Simulation summary

- cubic lithium zinc phosphide LiZnP in F-43m: PBEsol E$_{form}$ -0.56 eV atom⁻¹
- cubic ZnS: r2SCAN+D3 lattice parameter along the a axis 5.362 angstrom; vs measured: a = 5.409 Å (sphalerite, 298 K)
- c-Zr$_{3}$N$_{4}$ in I-43d: revTPSS average volume per atom 11.0 Å^3/atom; vs measured: volume = 10.94 Å³/atom (diffraction)
- xenotime TmPO$_{4}$: MS2 modulus of elasticity in shear (isotropic) 71.4 GPa, Young's modulus (isotropic average) 186 GPa, isotropic Poisson ratio ν 0.306, elastic stiffness c11 286 GPa, elastic stiffness c12 36.9 GPa, elastic stiffness c13 113 GPa; vs measured: Young's modulus = 162 GPa (polycrystal, 98% dense), Poisson's ratio = 0.303 (polycrystal, 98% dense)
- cubic ytterbium titanium oxide Yb$_{2}$Ti$_{2}$O$_{7}$ in Fd-3m: vdW-DF-cx total magnetic moment per atom 0.18 μB/atom
- RuO2 in Pa-3: RPBE total magnetic moment per atom 0.00 μB/atom
- PbCrO4 in P21/c: BEEF-vdW compression modulus 26 GPa; vs measured: bulk modulus = 57 GPa (powder, 295 K, X-ray diffraction in a diamond cell)
- orthorhombic sodium magnesium fluoride NaMgF$_{3}$ in Pnma: HSE06+D3 lattice parameter along the a axis 5.453 angstrom, b-axis lattice constant 7.579 angstrom, lattice parameter c 5.284 angstrom; vs measured: a = 5.481, b = 7.634, c = 5.329 Å (50 K, diffraction, on the paper's own axes)
- orthorhombic barium tin sulfide BaSn$_{2}$S$_{5}$ in Pccn: BEEF-vdW average volume per atom 27.0 Å^3/atom; vs measured: volume = 25.21 Å³/atom (293 K, diffraction)
- luberoite (Pt$_{5}$Se$_{4}$): revPBE average volume per atom 19.5 Å^3/atom; vs measured: volume = 18.35 Å³/atom (diffraction)
- orthorhombic cesium gadolinium mercury selenide CsGdHgSe$_{3}$ in Cmcm: HSE06 μ$_{spin}$(Gd) 7.01 μ_B
- hexagonal AlYO$_{3}$, on the r2SCAN structure: HISS calculated energy gap 6.37 eV